Q: What does HSE give for Pd2Ge (P31m)?
A: The density of states within about 0.4 eV of the Fermi level is 0.181 states/eV per atom.

Q: What does mBEEF give for La$_2$PtAuGe$_4$ (P$\bar{1}$, No. 2) (remark: doubtful)?
A: The density of states within about 0.4 eV of the Fermi level is 0.333 states/eV per atom.

Task: estimate the OFR2 result for IrCoNi$_2$Al$_4$ (R$\bar{3}$m, No. 166).
Answer: density of states within about 0.4 eV of the Fermi level 0.462 states/eV per atom, spin polarisation near the Fermi level -22.13 % and largest spin moment on one atom 0.838 μB

Q: What does r²SCAN give for Ta4CoSi (P4/mcc)?
A: The density of states within about 0.4 eV of the Fermi level is 0.695 states/eV per atom.

Q: What does EV93 give for In substituting for Ir (site 1 of 3) in La2Ir4NiGe3 (P-4m2) (1 in 12)?
A: The density of states within about 0.4 eV of the Fermi level is 0.724 states/eV per atom.

Q: What does GGA-PBEsol give for a substitutional N impurity at the O site (NO) (site 3 of 4) in dolerophanite (Cu$_2$SO$_5$) (1 in every 20 substituted) (remark: doubtful: the moment doesn't fit the electron count, so bands are partly filled on this k-mesh)?
A: The density of states within about 0.4 eV of the Fermi level is 0.395 states/eV per atom, the spin polarisation near the Fermi level is -14.66 %, the net spin moment of the cell is 5.132 μB and the largest spin moment on one atom is 0.622 μB.

Task: estimate the DFT-LDA result for a substitutional N impurity at the S site (NS) (site 2 of 3) in Ta$_3$MoS$_6$Se$_2$ (Imm2, No. 44) (1 in every 12 substituted).
Answer: density of states within about 0.4 eV of the Fermi level 0.479 states/eV per atom

Task: estimate the r²SCAN result for a substitutional Fe impurity at the vanadium site ($\mathrm{Fe_{V}}$) (9-fold site) in V$_3$Al (P4/mmm, No. 123) (1 in every 24 substituted) (remark: doubtful).
Answer: density of states within about 0.4 eV of the Fermi level 0.579 states/eV per atom, spin polarisation near the Fermi level 4.17 %, net spin moment of the cell 3.669 μB and largest spin moment on one atom 2.441 μB

Q: What does GGA-PBEsol give for La$_2$Cu$_2$P$_3$ (P$\bar{1}$, No. 2)?
A: The density of states within about 0.4 eV of the Fermi level is 0.182 states/eV per atom.

Q: What does GGA-PBEsol give for Zr$_{10}$Ti$_2$PdIn$_3$ (Pmm2, No. 25) (dopants far apart)?
A: The density of states within about 0.4 eV of the Fermi level is 1.081 states/eV per atom and the interaction energy of the pair (negative for attraction) is -0.081 eV.

Task: estimate the rev-vdW-DF2 result for La$_3$Mo$_2$WN$_6$ (C2/m, No. 12).
Answer: density of states within about 0.4 eV of the Fermi level 0.328 states/eV per atom

Task: estimate the HSE result for a substitutional Cd impurity at the In site (CdIn) (next to 4 S) in ordered In$_3$Se$_{1.5}$S$_{2.5}$ (R3m, No. 160) (1 in every 12 substituted).
Answer: density of states within about 0.4 eV of the Fermi level 0.132 states/eV per atom

Q: What does BEEF-vdW give for Zr substituting for In (site 2 of 2) in InSb-IV (Cmcm) (1 in 12)?
A: The density of states within about 0.4 eV of the Fermi level is 0.419 states/eV per atom.

Q: What does LAK give for NbRhCu$_4$ (F$\bar{4}$3m, No. 216)?
A: The density of states within about 0.4 eV of the Fermi level is 0.358 states/eV per atom.

Task: estimate the SOGGA result for PtTe2 (P-3m1) (remark: doubtful: it relaxed to a cell whose proportions differ from the given one's by over 8%).
Answer: density of states within about 0.4 eV of the Fermi level 0.402 states/eV per atom

Task: estimate the HSE result for Pt substituting for Ni (14-fold site) in Ni2Ge (P63/mmc) (1 in 24).
Answer: density of states within about 0.4 eV of the Fermi level 0.390 states/eV per atom

Task: estimate the r²SCAN result for a substitutional As impurity at the Ir site (AsIr) in NbIr (P4/mmm, No. 123) (1 in every 16 substituted).
Answer: density of states within about 0.4 eV of the Fermi level 0.721 states/eV per atom

Q: What does SOGGA give for Zr substituting for Ca in CaNbRh (P4/nmm) (1 in 8)?
A: The density of states within about 0.4 eV of the Fermi level is 0.757 states/eV per atom.

Q: What does WC give for a substitutional Y impurity at the Mo site (YMo) in α-MoB$_2$ (P6/mmm, No. 191) (1 in every 8 substituted)?
A: The density of states within about 0.4 eV of the Fermi level is 0.445 states/eV per atom.

Task: estimate the r²SCAN result for a substitutional Si impurity at the Mo site (SiMo) in cubic perovskite BaMoO$_3$ (Pm$\bar{3}$m, No. 221) (1 in every 8 substituted).
Answer: density of states within about 0.4 eV of the Fermi level 0.362 states/eV per atom

Task: estimate the rMS-RPBEl result for Ca$_2$RuPt$_3$Si$_4$ (P$\bar{4}$m2, No. 115).
Answer: density of states within about 0.4 eV of the Fermi level 0.364 states/eV per atom

Task: estimate the HSE result for Ti$_3$Ru$_2$ (P4/mmm, No. 123).
Answer: density of states within about 0.4 eV of the Fermi level 0.401 states/eV per atom

Q: What does rVV10 give for rock salt HfC (Fm$\bar{3}$m, No. 225)?
A: The density of states within about 0.4 eV of the Fermi level is 0.140 states/eV per atom.

Task: estimate the HSE result for a substitutional Ge impurity at the C site (GeC) in Zr$_3$AlC$_2$ MAX phase (6.25% Ge doping).
Answer: density of states within about 0.4 eV of the Fermi level 0.225 states/eV per atom

Task: estimate the HSEsol result for Zr2Si (I4/mcm).
Answer: density of states within about 0.4 eV of the Fermi level 0.388 states/eV per atom

Task: estimate the HSE result for Sn substituting for Al (next to 3 Mg and 6 Y) in MgYAl (P31m) (1 in 9).
Answer: density of states within about 0.4 eV of the Fermi level 0.321 states/eV per atom

Task: estimate the r²SCAN result for Hf3Zr3Ti2N8 (Cm).
Answer: density of states within about 0.4 eV of the Fermi level 0.359 states/eV per atom

Task: estimate the GGA-PBEsol result for FeSn2 (I4/mcm) (remark: not the ground state).
Answer: density of states within about 0.4 eV of the Fermi level 0.629 states/eV per atom, spin polarisation near the Fermi level -31.13 % and largest spin moment on one atom 1.587 μB
In experiments on it, the ordered moment is 1.7 μB (for Fe, 5 K, magnetic structure in MAGNDATA).

Q: What does HSE give for a neutral Cr vacancy defect (VCr) in CrZr$_2$TaC$_4$ (Cmmm, No. 65) (32-site supercell)?
A: The density of states within about 0.4 eV of the Fermi level is 0.160 states/eV per atom, the spin polarisation near the Fermi level is 35.08 %, the net spin moment of the cell is 5.76 μB and the largest spin moment on one atom is 2.650 μB.

Q: What does GGA-PBEsol give for a substitutional Li impurity at the Cu site (LiCu) in L12 PdCu$_3$ (Pm$\bar{3}$m, No. 221) (8.33% Li doping)?
A: The density of states within about 0.4 eV of the Fermi level is 0.338 states/eV per atom.

Task: estimate the r²SCAN+D3(BJ)-ATM+SOC result for a substitutional In impurity at the Ag site (InAg) in LaAg$_2$Al$_2$ (I4/mmm, No. 139) (25% In doping).
Answer: density of states within about 0.4 eV of the Fermi level 0.419 states/eV per atom

Q: What does r²SCAN give for MoWPt$_4$Ni$_3$ (Cm, No. 8)?
A: The density of states within about 0.4 eV of the Fermi level is 0.589 states/eV per atom and the energy of mixing from W2Pt4Ni3 and Mo2Pt4Ni3 in the C2/m structure is -0.397 meV/atom.